First-principles data

| compound | symmetry | observed | theory | remark | calculated band gap [eV] |
|---|---|---|---|---|---|
| BaCs₂KrO₂ | No. 166 | - | HSE | - | 1.46 |
| ZnSc2S4 | Fd-3m | band gap = 2.07 eV (powder, diffuse reflectance) | DD-RSH-CAM with spin-orbit coupling | - | 2.00 |
| ZrAu₂K₂Te₄ | No. 5 | - | HSE | - | 1.61 |
| AlSc₃O₆ | No. 148 | - | evGW0 | - | 7.71 |
| Cs3CaCl5 | I4/mcm | - | HSE | - | 5.51 |
| PdAsP | No. 9 | PdAsP (phase not stated): band gap = 0.45 eV (ceramic, thermal gap, from data above 550 K, resistivity vs temperature) | r²SCAN | - | 0.70 |
| K3OCl | Pnma | - | HSE | - | 2.42 |
| PbPtK₂ | No. 63 | - | r²SCAN+rVV10 | - | 0.00 |
| CaLaGe3 | Cmcm | - | r²SCAN | - | 0.00 |
| K2SiS3 | C2/m | - | HSE | - | 3.79 |
| AlCa₂F₇ | No. 12 | - | HSE | - | 9.02 |
| InPt₂Mg | No. 225 | - | r²SCAN | - | 0.00 |
| MgK₂Cl₄ | No. 139 | - | evGW0 | - | 8.59 |
| ZrNBr (zirconium nitride bromide) | No. 59 | - | HSE | - | 2.88 |
| Cs2ZnCl4 | Pnma | - | HSE | - | 6.11 |
| GaAlI4 | I-4 | - | HSE | - | 3.48 |
| Hf₁₁CaRb₂N₁₆ | No. 12 | - | HSE | - | 2.60 |
| YBiO4 | I41/amd | - | HSE | - | 2.55 |
| KNO2 | Imm2 | - | r²SCAN+rVV10 | - | 2.88 |
| altaite (lead(II) telluride) | - | band gap = 0.31 eV (cubic, 298 K) | HSE | - | 1.15 |
| K₄SiO₄ (potassium orthosilicate) | No. 15 | - | HSE | - | 4.59 |
| Cs2ZnO2 | Ibam | - | r²SCAN | - | 2.57 |
| tungstenite (tungsten disulphide) | No. 194 | band gap = 1.35 eV (indirect) | r²SCAN+D4 | - | 1.18 |
| Er4Cu(C2O4)2(HPO3)4(OH)·7H2O | P1 | - | HSE | 4f levels left out | 3.62 |